crystal & symmetry & case & functional & remark & result & experiment \\
\hline
AlRuZrMg & F$\bar{4}$3m & - & SevenNet-l3i5 (machine-learned potential) & - & arithmetic mean of the Voigt and Reuss shear moduli 12.68 GPa; Young's modulus (Voigt–Reuss–Hill average) 36.73 GPa; elastic stiffness c11 121.0 GPa; elastic stiffness c12 116.1 GPa; elastic stiffness c44 31.58 GPa; polycrystalline Poisson's ratio ν (Hill average) 0.448 & - \\
AlCuNiNb & P4mm & - & PET-OMat-S (machine-learned potential) & - & arithmetic mean of the Voigt and Reuss shear moduli 67.30 GPa; Young's modulus (Voigt–Reuss–Hill average) 176.9 GPa; elastic stiffness c11 216.0 GPa; elastic stiffness c12 125.4 GPa; elastic stiffness c13 136.8 GPa; elastic stiffness c33 199.9 GPa & - \\
lead(II) titanate (PbTiO$_{3}$) & Pm$\bar{3}$m & 20 GPa & r2SCAN & - & arithmetic mean of the Voigt and Reuss shear moduli 132.0 GPa; Young's modulus (Voigt–Reuss–Hill average) 341.7 GPa; elastic stiffness c11 469.2 GPa; elastic stiffness c12 180.8 GPa; elastic stiffness c44 124.4 GPa & PbTiO3 (P4mm) at ambient pressure: Young's modulus 81 GPa (298 K); PbTiO3 (cubic paraelectric, Pm-3m) at ambient pressure: C11 234 GPa (783 K), C44 62 GPa (783 K) \\
Zn$_{7}$S$_{6}$Se & Imm2 & - & Stillinger-Weber (force field) & - & arithmetic mean of the Voigt and Reuss shear moduli 25.92 GPa; Young's modulus (Voigt–Reuss–Hill average) 70.17 GPa; polycrystalline Poisson's ratio ν (Hill average) 0.354; longitudinal sound speed in the polycrystalline material 5.186 km s⁻¹; v$_{t}$ (polycrystal) 2.466 km s⁻¹; Debye temperature derived from elastic moduli 302.8 K & - \\
BaGeO2S & P4/mmm & - & MACE-MPA-0 (machine-learned potential) & - & arithmetic mean of the Voigt and Reuss shear moduli 54.11 GPa; Young's modulus (Voigt–Reuss–Hill average) 136.8 GPa; elastic stiffness c11 150.8 GPa; elastic stiffness c12 107.8 GPa; elastic stiffness c13 45.38 GPa; elastic stiffness c33 175.3 GPa & - \\
ordered Cd$_{0.2}$Hg$_{0.8}$S & I$\bar{4}$m2 & - & MACE-MPA-0+D3(BJ) (machine-learned potential) & - & arithmetic mean of the Voigt and Reuss shear moduli 12.77 GPa; Young's modulus (Voigt–Reuss–Hill average) 35.58 GPa; elastic stiffness c11 80.09 GPa; elastic stiffness c12 35.37 GPa; elastic stiffness c13 51.79 GPa; elastic stiffness c33 62.45 GPa & - \\
zincblende gallium(III) antimonide & F$\bar{4}$3m & - & PBEsol & - & arithmetic mean of the Voigt and Reuss shear moduli 31.33 GPa; Young's modulus (Voigt–Reuss–Hill average) 78.15 GPa; elastic stiffness c11 80.92 GPa; elastic stiffness c12 36.88 GPa; elastic stiffness c44 39.67 GPa; polycrystalline Poisson's ratio ν (Hill average) 0.247 & shear modulus 34.2 GPa (isotropic average of measured elastic constants), Young's modulus 88 GPa (zincblende, isotropic polycrystal average), C11 88.49 GPa, C12 40.3 GPa (at 298 K, from ultrasonic wave velocities), C44 44.4 GPa, Poisson's ratio 0.248 (isotropic average of measured elastic constants) \\
NaSbSe$_{2}$ & R$\bar{3}$m & - & PBEsol & - & arithmetic mean of the Voigt and Reuss shear moduli 23.05 GPa; Young's modulus (Voigt–Reuss–Hill average) 57.83 GPa; elastic stiffness c11 81.53 GPa; elastic stiffness c12 23.39 GPa; elastic stiffness c13 24.24 GPa & - \\
simple cubic arsenic & - & - & PET-MAD-S 1.6 (machine-learned potential) & - & arithmetic mean of the Voigt and Reuss shear moduli 27.76 GPa; Young's modulus (Voigt–Reuss–Hill average) 73.89 GPa; elastic stiffness c11 159.1 GPa; elastic stiffness c12 29.66 GPa; elastic stiffness c44 14.45 GPa; polycrystalline Poisson's ratio ν (Hill average) 0.331 & As (R-3m): Young's modulus 75.8 GPa \\
ordered In$_{0.5}$Ga$_{0.5}$S$_{0.25}$Se$_{0.75}$ & P3m1 & - & PET-MAD-S 1.6+D3(BJ) (machine-learned potential) & - & arithmetic mean of the Voigt and Reuss shear moduli 18.62 GPa; Young's modulus (Voigt–Reuss–Hill average) 46.92 GPa; elastic stiffness c11 83.95 GPa; elastic stiffness c12 25.80 GPa; elastic stiffness c13 12.72 GPa; elastic stiffness c33 43.10 GPa & - \\
Pt2Ni2SiGe3 & Pm & - & MACE-MPA-0 (machine-learned potential) & - & arithmetic mean of the Voigt and Reuss shear moduli 51.19 GPa; Young's modulus (Voigt–Reuss–Hill average) 136.2 GPa; polycrystalline Poisson's ratio ν (Hill average) 0.331; longitudinal sound speed in the polycrystalline material 4.400 km s⁻¹; v$_{t}$ (polycrystal) 2.213 km s⁻¹; Debye temperature derived from elastic moduli 299.8 K & - \\
Y$_{3}$AlSc$_{2}$N$_{6}$ & P2/m & - & PET-OMat-S (machine-learned potential) & - & arithmetic mean of the Voigt and Reuss shear moduli 106.7 GPa; Young's modulus (Voigt–Reuss–Hill average) 264.1 GPa; polycrystalline Poisson's ratio ν (Hill average) 0.237; longitudinal sound speed in the polycrystalline material 7.795 km s⁻¹; v$_{t}$ (polycrystal) 4.574 km s⁻¹; Debye temperature derived from elastic moduli 647.2 K & - \\
2H-aluminium nitride & - & - & LDA & - & arithmetic mean of the Voigt and Reuss shear moduli 128.2 GPa; Young's modulus (Voigt–Reuss–Hill average) 317.7 GPa; elastic stiffness c11 393.9 GPa; elastic stiffness c12 133.1 GPa; elastic stiffness c13 102.5 GPa & shear modulus 128 GPa (isotropic average), Young's modulus 340 GPa (98% AlN ceramic), C11 410 GPa, C12 148.5 GPa (single crystal, ultrasonic pulse-echo), C13 100 GPa \\
Al$_{4}$SnMgO$_{8}$ & F$\bar{4}$3m & - & SevenNet-l3i5 (machine-learned potential) & - & arithmetic mean of the Voigt and Reuss shear moduli 29.95 GPa; Young's modulus (Voigt–Reuss–Hill average) 84.74 GPa; elastic stiffness c11 219.3 GPa; elastic stiffness c12 139.4 GPa; elastic stiffness c44 24.67 GPa; polycrystalline Poisson's ratio ν (Hill average) 0.415 & - \\
FeIr2NbO8 & Imm2 & - & MACE-MPA-0 (machine-learned potential) & - & arithmetic mean of the Voigt and Reuss shear moduli 64.76 GPa; Young's modulus (Voigt–Reuss–Hill average) 177.0 GPa; polycrystalline Poisson's ratio ν (Hill average) 0.366; longitudinal sound speed in the polycrystalline material 6.170 km s⁻¹; v$_{t}$ (polycrystal) 2.835 km s⁻¹; Debye temperature derived from elastic moduli 423.1 K & - \\
ordered GaSb$_{0.5}$As$_{0.25}$P$_{0.25}$ & P$\bar{4}$2m & - & PBE & doubtful & arithmetic mean of the Voigt and Reuss shear moduli 27.69 GPa; Young's modulus (Voigt–Reuss–Hill average) 70.90 GPa; elastic stiffness c11 81.19 GPa; elastic stiffness c12 43.11 GPa; elastic stiffness c13 36.66 GPa; elastic stiffness c33 88.64 GPa & - \\